Calculated properties

1. Ag2Cr3TaS8 (No. 10), V_Cr^0 (site 1 of 2), calculated in a cell of 28 atoms: r²SCAN (remark: not the ground state) total spin magnetic moment of the cell 12.01 μ_B, largest on-site spin moment 2.838 μ_B
2. Ca2PdAu, (110) film, about 10 Å thick: HSE12 work function 2.76 eV
3. Rb2ZrCl4Br2 (No. 12), (0 1 0) facet, film thickness 7.2 Å: HSE calculated min. direct gap 4.617 eV; vs experiment: bulk Rb2ZrCl4Br2 (alloy, Fm-3m): optical gap = 3.78 eV (optical band gap)
4. B11 TiAu (No. 129), Pt_Ti, 1/16 substitution: GGA-PBEsol density of states N(E) averaged over approximately E_F ± 0.4 eV 0.684 states/eV per atom